DFT results

Calculations on tetragonal rutile vanadium dioxide ((110) plane strained biaxially by +0.75%) with HSE06 yield an average volume per atom of 9.8 A^3/atom. In the lab, unstrained VO2 (P42/mnm) shows a volume of 9.77 Å³/atom (diffraction).
With LDA, we obtain for BaAu2BP (I4mm) a computed VBM–CBM gap of 0.00 eV.